Simulation summary

At the DFT-r2SCAN level, hexagonal ZrO (space group P-62m) shows a bulk modulus B of 211 GPa. According to DFT-r2SCAN, As (space group C2/m, monoclinic) has a net magnetic moment μ of 0.00 μB per atom. At the r²SCAN+U level, Ba2FeWO6 (space group I4/mmm, tetragonal) shows a largest atomic magnetic moment of 3.45 μ_B, a saturation magnetization of 0.00 T and an E(lowest non-FM order) − E(FM) of -9 meV per magnetic atom. When Ba2FeWO6 (I4/m) is measured, the ordered moment is 3.49 μB (for Fe, 10 K, neutron powder diffraction). According to DFT-r2SCAN, BaFe3InO7 (space group P312, trigonal) has a largest atomic magnetic moment of 3.81 μ_B, a saturation magnetization of 0.00 T and an E(lowest non-FM order) − E(FM) of -328 meV per magnetic atom. At the DFT-HSE06 level, Li2AlRhS4 (space group P21/m) shows a calculated band gap Eg of 1.14 eV. At the DFT-r2SCAN level, Y2RhPd (space group Fm-3m, cubic) shows a crystallographic density Dx of 7.78 g cm⁻³, an energy above the convex hull of competing phases of 17 meV per atom, a cohesive energy of the solid of 5.33 eV/atom and a D(EF) of 0.51 per eV per atom. According to HSE06 with spin-orbit coupling, half-Heusler LiInSn has a HSE06 band gap reduction due to spin-orbit coupling of 0.12 eV. At the DFT-PBE level, KMgFeH7 (space group R3, rhombohedral) shows a volume of 9.8 Å3/atom. According to DFT-r2SCAN, PbTa2O6 (space group Amm2, orthorhombic) has a crystallographic density Dx of 8.83 g cm⁻³, an energy above the convex hull of competing phases of 35 meV per atom and a cohesive energy of the solid of 6.71 eV/atom. At the DD-r²SCANH with spin-orbit coupling level, LiAs4O6Cl (space group R-3m, rhombohedral) shows an excess of the smallest direct bandgap over the fundamental bandgap at the DD-r2SCANH level of 0.15 eV. At the r²SCAN+U level, V2O5 (space group I4_1, tetragonal) shows a volume of 23.9 Å3/atom. Measurements on V2O5 (Pmmn) find a volume of 12.65 Å³/atom (diffraction). According to DFT-r2SCAN, BaPt5Sb3 (space group Cmcm, orthorhombic) has a crystallographic density Dx of 12.48 g cm⁻³, an energy above the convex hull of competing phases of 32 meV per atom, a cohesive energy of the solid of 4.84 eV/atom and a D(EF) of 0.33 per eV per atom.